According to r2SCAN+rVV10, LiAuSe<sub>2</sub> in C2/m has a cell volume per atom of 21.7 Å³/atom.
At the r2SCAN+U+rVV10 level, YBiCoO6 in P-1 shows a cell volume per atom of 11.8 Å³/atom.
According to r2SCAN+U+rVV10, Mn<sub>2</sub>VI<sub>6</sub> in Pnnm has a cell volume per atom of 32.9 Å³/atom.
According to r2SCAN+rVV10, Co<sub>2</sub>NbMoS<sub>6</sub> in C2/m has a cell volume per atom of 16.3 Å³/atom.
At the r2SCAN level, LaAgRuO4 in Pmc21 (no spin) shows a cell volume per atom of 13.6 Å³/atom.
At the r2SCAN+rVV10 level, K2ThSb2 in Ibam (no spin) shows a cell volume per atom of 45.6 Å³/atom.
According to r2SCAN, TaGaC in I4/mmm has a cell volume per atom of 14.1 Å³/atom.
At the r2SCAN level, Ba4CuInBi4 in Pnma shows a cell volume per atom of 39.4 Å³/atom.
At the r2SCAN level, LaYMgO<sub>4</sub> in Pnma shows a cell volume per atom of 13.1 Å³/atom.
At the PBEsol level, BaNiN in Pnma shows a cell volume per atom of 19.6 Å³/atom.
According to HSE06, Na<sub>4</sub>MgIn<sub>2</sub>TiSe<sub>2</sub>S<sub>6</sub> in C2/m has a cell volume per atom of 20.8 Å³/atom.
At the r2SCAN level, Y<sub>2</sub>O<sub>2</sub>(CN<sub>2</sub>) in P-3m1 shows a cell volume per atom of 13.9 Å³/atom.
According to r2SCAN, ZrNiAg<sub>2</sub> in Cmcm has a cell volume per atom of 17.0 Å³/atom.
At the r2SCAN+rVV10 level, Sc<sub>2</sub>Te<sub>3</sub> in R-3c (no spin) shows a cell volume per atom of 30.1 Å³/atom. As measured, Sc2Te3 (Fddd) has a volume of 29.41 Å³/atom (298 K, diffraction).
At the r2SCAN level, Sc<sub>8</sub>N<sub>5</sub> in R-3m shows a cell volume per atom of 14.6 Å³/atom.
At the r2SCAN level, VPO<sub>5</sub> in P2<sub>1</sub>/m shows a cell volume per atom of 12.0 Å³/atom. Experiment gives VPO5 (Pnma) a volume of 11.87 Å³/atom (diffraction).
At the r2SCAN level, CuHfVO<sub>5</sub> in Cmc2<sub>1</sub> shows a cell volume per atom of 12.1 Å³/atom.
At the r2SCAN+rVV10 level, Cr4Sb2P3 in C2/m shows a cell volume per atom of 17.4 Å³/atom.
At the r2SCAN+U level, MnFe<sub>6</sub>In<sub>4</sub>TiO<sub>18</sub> in P2<sub>1</sub>2<sub>1</sub>2 shows a cell volume per atom of 11.6 Å³/atom.
According to r2SCAN, Ti<sub>2</sub>MnFeRuCu in P4/nmm has a cell volume per atom of 13.5 Å³/atom.
At the r2SCAN+rVV10 level, Cu<sub>2</sub>PF in P-1 shows a cell volume per atom of 13.1 Å³/atom.
At the r2SCAN level, Ca<sub>2</sub>Sb<sub>2</sub>O<sub>7</sub> in P2<sub>1</sub> shows a cell volume per atom of 12.8 Å³/atom. As measured, Ca2Sb2O7 (Fd-3m) has a volume of 12.27 Å³/atom (diffraction).
At the r2SCAN level, MnNb<sub>4</sub>Te<sub>4</sub> in P4/m shows a cell volume per atom of 31.5 Å³/atom.
At the r2SCAN level, InGe<sub>3</sub>N<sub>5</sub> in P2<sub>1</sub> shows a cell volume per atom of 12.9 Å³/atom.
According to r2SCAN, Cs<sub>3</sub>GeTeS<sub>3</sub> in C2/m has a cell volume per atom of 41.7 Å³/atom.
According to r2SCAN+rVV10, CuAgBi in P1 has a cell volume per atom of 21.6 Å³/atom.
According to r2SCAN+rVV10, tobermorite (Ca<sub>5</sub>Si<sub>6</sub>O<sub>17</sub>·5H<sub>2</sub>O) in Cm has a cell volume per atom of 10.7 Å³/atom.
According to r2SCAN+rVV10, YRuO<sub>4</sub> in P2/c has a cell volume per atom of 11.9 Å³/atom.
At the r2SCAN level, GaHfN in I4/mmm shows a cell volume per atom of 16.9 Å³/atom.
At the r2SCAN+rVV10 level, CdBr<sub>2</sub> in I4<sub>1</sub>/amd (no spin) shows a cell volume per atom of 29.7 Å³/atom.
According to r2SCAN, V<sub>3</sub>Fe<sub>5</sub>Zn<sub>2</sub> in Cmmm has a cell volume per atom of 12.7 Å³/atom.
At the r2SCAN level, Rb<sub>3</sub>Y<sub>2</sub>(AsO<sub>4</sub>)<sub>3</sub> in Ia-3d shows a cell volume per atom of 15.5 Å³/atom.